Simulation summary

formula, space group, case, measured, method, remark, result
In2GaAlO6, Cm, -2.4% uniaxial strain along [100], -, PBE, -, volume 12.0 A^3/atom
alpha-Si3N4, -, under 3 GPa pressure, "Si3N4 (trigonal, P31c) at ambient pressure: a = 7.766, c = 5.615 Å; Si3N4 (α, P31c) at ambient pressure: density = 3184 kg/m³", PBE, -, lattice parameter a 7.799 Å; c lattice constant 5.654 Å; mass density 3.129 g/cm^3; mean nearest-neighbor separation 1.738 Å; distance from silicon to the closest atom in its first coordination shell 1.732 Å; largest Si–ligand distance in the first coordination shell 1.759 Å
GeBi2Te4, -, sheet, -, PBEsol, -, computed Eg 0.38 eV
CaLi2, I4/mmm, -, -, PBEsol, -, mass density 1.095 g/cm^3; lattice parameter a 3.795 Å
NbWCO, P3m1, -, -, r2SCAN, -, DOS near EF (about ±0.2 eV) 0.811 states/eV per atom; mean Fermi velocity ⟨vF⟩ 2.029 10⁵ m/s
ZrTaMn, Imma, -, -, PBE, -, formation energy from the elements -0.14 eV atom⁻¹
FeCo9, Amm2, -, -, r2SCAN, -, net magnetization 1.86 μ_B/atom
KCaZrNbO6, F-43m, -, -, PBE0@PBE, -, computed Eg 5.01 eV
SrRuO3, I4/mcm, -, SrRuO3 (Pnma): volume = 12.08 Å³/atom (diffraction), SevenNet-0 (machine-learned potential), -, volume 12.5 A^3/atom
Ta2Ni, I4/mcm, lattice parameters set to Zr2Ni values, -, PBEsol, doubtful, Drude plasma frequency for light polarized along c 3.614 eV
FePI, Pmn21, lattice parameters set to FeAsI values, -, GW (G0W0@PBEsol), -, computed Eg (direct) 0.370 eV
CuRh2Se4, Fd-3m, "+1% biaxial strain in the (110) plane, other dimensions held", -, PBEsol, -, mean nearest-neighbor separation 2.424 Å; distance from rhodium to the closest atom in its first coordination shell 2.477 Å; largest Rh–ligand distance in the first coordination shell 2.479 Å